Calculated properties

r²SCAN+U+rVV10 run on monoclinic Pb4Fe3ScO4(BO3)4 (space group P21/c) finished: formation energy = -2.17 eV/atom
DFT-r2SCAN run on rhombohedral Zr2B2N (space group R-3m) finished: formation energy = -1.40 eV/atom
HSE06+D3 run on monoclinic PdTe2O5 (space group C2/c) finished: formation energy = -0.81 eV/atom
r²SCAN+U run on triclinic Ga3VO6 (space group P-1) finished: formation energy = -2.26 eV/atom
DFT-r2SCAN run on tetragonal MgOsH8 (space group I-4) finished: formation energy = -0.06 eV/atom
r²SCAN+U run on tetragonal Fe2GeO5 (space group I41/amd) finished: formation energy = -1.71 eV/atom
DFT-r2SCAN run on BaCaSn2Ge2 (space group P-3m1) finished: formation energy = -0.56 eV/atom
DFT-r2SCAN run on monoclinic Ba3Sn3Bi4 (space group P21/m) finished: formation energy = -0.66 eV/atom
DFT-r2SCAN run on MoO (space group R3m) finished: formation energy = -1.28 eV/atom
r²SCAN+rVV10 run on monoclinic WFeBi2 (space group Cm) finished: formation energy = 0.08 eV/atom
DFT-r2SCAN run on trigonal Co2Sn2Ge (space group P-3m1) finished: formation energy = 0.16 eV/atom
DFT-r2SCAN run on AlGe12 (space group P-43m), no spin finished: formation energy = 0.02 eV/atom
r²SCAN+U+rVV10 run on tetragonal CrWF7 (space group P42/mmc) finished: formation energy = -2.71 eV/atom
DFT-r2SCAN run on Cd4TlAs3 (space group R-3m) finished: formation energy = -0.16 eV/atom
r²SCAN+U run on orthorhombic FeSc3O6 (space group Pna21) finished: formation energy = -3.34 eV/atom
r²SCAN+rVV10 run on rhombohedral TaSb25Se40 (space group R3) finished: formation energy = -0.25 eV/atom
r²SCAN+U run on paramontroseite vanadium(IV) oxide, no spin finished: formation energy = -2.24 eV/atom; vs observed: V2O4 (α, P21/c): formation enthalpy = -341.1 kcal/mol (298 K)
r²SCAN+U run on orthorhombic SrNiHf2O6 (space group Pmn21) finished: formation energy = -3.19 eV/atom
DFT-r2SCAN run on spinel magnesium thioaluminate finished: formation energy = -1.38 eV/atom
DFT-r2SCAN run on Mn3CoGe (space group P213) finished: formation energy = -0.15 eV/atom
DFT-r2SCAN run on tetragonal Mn2Nb8O7 (space group I4/mmm) finished: formation energy = -1.80 eV/atom
r²SCAN+rVV10 run on monoclinic germanium(IV) sulfide (GeS2) (space group Cc) finished: formation energy = -0.20 eV/atom; vs observed: GeS2 (P21/c): formation enthalpy = -125 kJ/mol (at 298 K, by fluorine bomb calorimetry)
r²SCAN+rVV10 run on alpha-lead monoxide (space group P4/nmm) finished: formation energy = -1.27 eV/atom; vs observed: formation enthalpy = -219 kJ/mol (α, tetragonal)
DFT-r2SCAN run on tetragonal Cr2Si (space group P42/mmc) finished: formation energy = -0.11 eV/atom
r²SCAN+rVV10 run on tetragonal PtIn2GeS5 (space group P4/mmm) finished: formation energy = -0.37 eV/atom
DFT-r2SCAN run on trigonal Ca2LuS3 (space group P-3m1) finished: formation energy = -2.33 eV/atom
r²SCAN+rVV10 run on orthorhombic NaHgBi (space group Pnma) finished: formation energy = -0.22 eV/atom
DFT-r2SCAN run on trigonal Co3Au (space group P-3) finished: formation energy = 0.05 eV/atom
DFT-r2SCAN run on triclinic La3MoO6 (space group P-1) finished: formation energy = -3.23 eV/atom
DFT-r2SCAN run on triclinic InZr3N5 (space group P-1) finished: formation energy = -1.36 eV/atom
DFT-r2SCAN run on tetragonal TaVWCrAgAl (space group P4/nmm) finished: formation energy = 0.01 eV/atom
DFT-r2SCAN run on Co4Ni4Pt (space group I4/mmm) finished: formation energy = -0.03 eV/atom